BEEF-vdW predicts that the (0001) face of TiCo3 in R-3m (18.4 Å film) (remark: doubtful: it includes the strain energy of another functional's geometry) has a surface formation energy of 2.26 J/m².

SG4 gives Rb5Cl4I in I4/mmm a m_e* of 0.42 mₑ.

r²SCAN gives MnNi6Ga in P4/mmm a D(E) averaged from about 0.4 eV below to about 0.4 eV above E_F of 0.633 states/eV per atom, a spin polarisation near the Fermi level of -34.87 % and a highest spin moment of any atom of 3.613 μ_B.

r²SCAN predicts that the (010) face of ordered In0.6Al0.4P in C2/m (7.5 Å film) has a vacuum work function of 4.90 eV.

PBEsol+SOC predicts that Ir3Co in R-3m has a D(E) averaged from about 0.2 eV below to about 0.2 eV above E_F of 1.051 states/eV per atom, a highest spin moment of any atom of 1.466 μ_B and a maximum magnitude of the site-projected orbital moment of 0.086 μ_B.

HSE predicts that D019 Fe3Ge in P63/mmc (remark: doubtful: the cells may be in different spin or electronic states, so their differences needn't come from the stated change) has a D(E) averaged from about 0.4 eV below to about 0.4 eV above E_F of 0.337 states/eV per atom, a spin polarisation near the Fermi level of -33.60 % and a highest spin moment of any atom of 3.105 μ_B. Experiment gives Fe3Ge (P63/mmc) an ordered moment of 2 μB (hexagonal kagome, Mn3Sn type, for Fe).

GGA-PBEsol predicts that Hf5C4N in Immm (remark: without LO-TO splitting) has an ω_max(Γ) of 646 cm^-1.

HSE06+D3(BJ) gives V substituting for W (next to 1 S and 5 Se) in TaW3S3Se5 in P1 (1 in 6) (remark: doubtful: it includes the strain energy of another functional's geometry) a substitution energy of -0.04 eV.

HSE gives a neutral vacant Ir site in IrAsTe in P2_1/c (24-atom cell) a calculated occupied-unoccupied gap of 0.000 eV.

GGA-PBEsol gives ordered PbHgSe1.75S0.25 in P3m1 a calculated E_g of 0.32 eV.

HSE gives Ca2Mg3ZnIn in P-1 a volume of 26.3 A^3/atom.

SevenNet-0 (machine-learned potential) predicts that a neutral O interstitial in AuCuSi in F-43m (24-atom cell, from the pure elements) has an E_form of -0.75 eV.

DFT-LDA predicts that Rh2Sb in Pnma has a D(E) averaged from about 0.4 eV below to about 0.4 eV above E_F of 0.673 states/eV per atom.

r²SCAN+rVV10 predicts that Sc5Co4Pd in P4/mmm has a ΔE_f of -0.38 eV per atom.

HSEsol gives the (100) surface of GeSc2Te4 in I-4m2 (5.8 Å film) a conduction band minimum below the vacuum level of 3.94 eV.

r²SCAN+SOC gives a neutral vacant Ga site in YGaAl2 in P4/mmm (32-atom cell, from the pure elements) an E_form of 1.57 eV.